Calculated properties

monoclinic Ga4 S3 Te1 (Pm), P1 configuration, 39% heteroatomic pairs | r2SCAN+D3(BJ) (remark: doubtful: it includes the strain energy of another functional's geometry) | ΔEf -0.69 eV/atom
tetragonal Co1 Ru8 (I4/mmm) | GFN1-xTB (tight binding) (remark: without LO-TO splitting) | highest optical phonon frequency at Γ 211 1/cm
monoclinic Al5 As2 Ga1 P4 (Cm) | DFT (LDA) | hole effective mass (harmonic mean over directions) 0.342 m_0
trigonal Bi3 Co2 La9 Ni1 (P-3m1), uniaxially strained by -1.2% along [1-100] | DFT-r2SCAN | cell length a 7.506 angstrom | c-axis length 9.295 angstrom | D_calc 7.452 g/cc | average nearest-neighbor distance 2.867 angstrom | shortest Co–neighbor distance in the first coordination shell 2.602 angstrom | maximum first-shell bond length around cobalt 2.677 angstrom
triclinic C8H5ClN4 (P-1), at p = 4.5 GPa | HSE06+D3(BJ) (remark: doubtful: the cell isn't fully relaxed) | atomic volume 9.0 Å³/atom [observed: C8H5ClN4 (P-1) at ambient pressure: volume = 11.48 Å³/atom (187 K, diffraction)]
monoclinic Ga1 N8 Sc1 Y6 (P2/m) | SevenNet-l3i5 (machine-learned potential) | lowest optical-branch frequency at the BZ center (negative for an imaginary mode) 23.99 1/cm
hexagonal Al1 Ru3 Sn1 Y1 (P63/mmc), under biaxial strain of +2.4% in the (0001) plane | DFT-r2SCAN | (0001) out-of-plane strain -1.659 %
antiperovskite Sr3GeO (Pnma) | DFT-r2SCAN | maximum first-shell bond length around germanium 3.555 angstrom
rhombohedral Pt2 S6 V1 (R-3), spin-restricted | DFT-r2SCAN (remark: doubtful: it includes the strain energy of another functional's geometry) | energy difference E − EFM (reference initialized as FM) 406.8 meV per V atom
rhombohedral I2 La2 Sn1 (R-3m) | PET-OMat-S+D3(BJ) (machine-learned potential) (remark: without LO-TO splitting) | highest optical phonon frequency at Γ 151 1/cm
hexagonal Co1 Si3 Zr2 (P63/mmc) | vdW-DF3-opt1 | computed Eg 0.00 eV
triclinic C7H9NO2Se (P1), uniaxially strained by +2.4% along [001] | r2SCAN+D3(BJ) (remark: doubtful: the cell isn't fully relaxed) | ΔE vs. the undeformed cell 0.606 meV/atom | uniaxial stress (tension positive) 0.627 GPa